First-principles data

| compound | symmetry | system | theory | V/N [Å³ per atom] | observed |
|---|---|---|---|---|---|
| indium(III) phosphide | Cmc2₁, #36 | - | DFT (r2SCAN) | 26 | InP (F-43m): volume = 25.27 Å³/atom (diffraction) |
| Cu2HgSnSe3Te | Cm | -0.5% biaxial strain in the (010) plane | r²SCAN+D3(BJ)-ATM | 26 | - |
| Cu2ZnGeTe4 | I-4 | +0.5% biaxial strain in the (110) plane | PET-OMat-S (machine-learned potential) | 28 | - |
| KRhS2 | P-3m1 | - | DFT (PBEsol) | 20 | - |
| Ca₂PdCuAl₄ | Amm2, #38 | - | hybrid DFT (HSE06) | 20 | - |
| RbInO₂ | R3̄m, #166 | - | BEEF-vdW | 16 | - |
| La₃LuAu₄O₄ | I4mm, #107 | - | optPBE-vdW | 20 | - |
| SrSbBiO₆ | P312, #149 | -1.5% uniaxial strain parallel to [112̄0] | DFT (r2SCAN) | 15 | - |
| Sn₅SSe₃Te | R3m, #160 | -1.5% uniaxial strain parallel to [0001] | DFT (r2SCAN) | 28 | - |
| GeSi₂N₄ | Fd3̄m, #227 | 7.5 GPa | DFT (PBEsol) | 9 | - |
| SrMgC₂O₆ | R3̄, #148 | biaxially strained by -2% in the (0001) plane | DFT (r2SCAN) | 11 | - |
| Nb₂CSe₂ | C2/m, #12 | - | BEEF-vdW | 19 | - |
| yttrium oxyselenide | P3̄m1, #164 | biaxially strained by +3.6% in the (0001) plane | DFT (PBEsol) | 18 | - |
| MgWRh₂ | P4/mmm, #123 | - | DFT (PBEsol) | 15 | - |
| FrK2F3 | P-3m1 | +2.4% uniaxial strain along [0001] | LAK | 22 | - |
| In3Te2S2 | C2/m | - | DFT (r2SCAN) | 27 | - |
| VTi2SiC4 | P3m1 | -0.5% uniaxial strain along [11-20] | DFT (PBEsol) | 12 | - |
| Ba₂AgO₂F | R3̄m, #166 | - | DFT (PBEsol) | 22 | - |
| MgVGe | P4/nmm, #129 | 4 GPa | vdW-DF3-opt1 | 16 | - |
| Sr₂AuSb | I4/mmm, #139 | - | SOGGA | 29 | - |
| Cd3Hg2S4Te | Imm2 | at 4 GPa | hybrid DFT (HSE06) | 26 | - |
| SrMgPtGe₂ | I4̄m2, #119 | biaxially strained by +0.75% in the (001) plane | r²SCAN+D3(BJ)-ATM | 20 | - |
| BaCu₂Se₂ | P3̄m1, #164 | - | hybrid DFT (HSE06) | 23 | BaCu2Se2 (Pnma): volume = 21.78 Å³/atom (diffraction) |
| GaBr2I | C2/m | at 2 GPa | HSE06+D3 | 33 | - |